1. CaAl4As4Se (R3m): DFT (LDA) volume 24 Å³ per atom
2. Rb3ClBr2 (P-3m1), pressure: 0.5 GPa: SevenNet-l3i5 (machine-learned potential) volume 40 Å³ per atom
3. Ca2In3GaTe8 (Pm): PET-OMat-S (machine-learned potential) volume 35 Å³ per atom
4. AgIn2AsS2 (I-4m2), pressure: 4 GPa: PBEsol+D3 volume 24 Å³ per atom
5. Ru4NiAu (P4/mmm): r2SCAN+rVV10 volume 14 Å³ per atom
6. Cs2Ca2AsSb (P4mm): DFT (LDA) volume 37 Å³ per atom
7. W2RuPt (P4/mmm): DFT-PBEsol volume 15 Å³ per atom
8. β-gallium selenide (P63/mmc), pressure: 1 GPa: vdW-DF2 volume 27 Å³ per atom; vs experiment: GaSe (P63/mmc) at ambient pressure: volume 24.24 Å³/atom (diffraction)
9. Ge5C3 (Cm), -1% biaxial strain in the (001) plane: DFT-r2SCAN volume 14 Å³ per atom
10. PtNi2Ge4 (R-3m): MACE-MPA-0 (machine-learned potential) volume 16 Å³ per atom
11. La2AgIn3 (P3m1), pressure: 1.5 GPa: DFT-HSE06 volume 27 Å³ per atom
12. Cu4Sn (I4/m), (001) biaxial strain, ε = +1.6%: mBEEF volume 13 Å³ per atom
13. NaLiSnF6 (P312): DFT-PBEsol volume 12 Å³ per atom
14. Ta2CN (P-3m1): DFT-PBEsol volume 11 Å³ per atom
15. B8 magnesium telluride: DFT-r2SCAN volume 26 Å³ per atom; vs experiment: MgTe (P63mc): volume 32.42 Å³/atom (diffraction)
16. Au3CuAg2 (C2/m), +3% uniaxial strain along [010]: PET-MAD-S 1.6 (machine-learned potential) volume 17 Å³ per atom